DFT results

compound  space group  case  theory  volume [Å³ per atom]  experiment
Li2PbGeSe4  I-42m, tetragonal  -  PET-OMat-S (machine-learned potential)  25  -
Pb2HgZnS4  P3m1, trigonal  -  MACE-MPA-0 (machine-learned potential)  29  -
V4PdZn  P4/mmm  -  GGA-PBEsol  13  -
Sn3ZnO4  Amm2, orthorhombic  -  HSE06+D3  17  -
MgGa  Cmmm, orthorhombic  -  GGA-PBEsol  19  MgGa (I41/a): volume = 19.16 Å³/atom (diffraction)
hcp Ru  -  -  HSE06 hybrid DFT  13  volume = 13.57 Å³/atom (diffraction)
Sn2GeSi9  P3m1, trigonal  uniaxially strained by +1.2% along [0001]  LAK  23  -
HfGaSi  Imma, orthorhombic  -  r2SCAN+SOC  16  -
perovskite LaScO3  -  -0.8% biaxial strain parallel to (001)  r2SCAN meta-GGA  13  unstrained LaScO3 (Pnma): volume = 13.31 Å³/atom (diffraction)
KAuSe  Cmcm, orthorhombic  -  r2SCANh  30  volume = 29.27 Å³/atom (diffraction)
MnGa2S4  I-4  +3% biaxial strain in the (001) plane  GGA-PBEsol  22  unstrained MnGa2S4 (C2/c): volume = 20.77 Å³/atom (diffraction)
MgScCu4  F-43m, cubic  uniaxially strained by -2% along [111]  GGA-PBEsol  14  -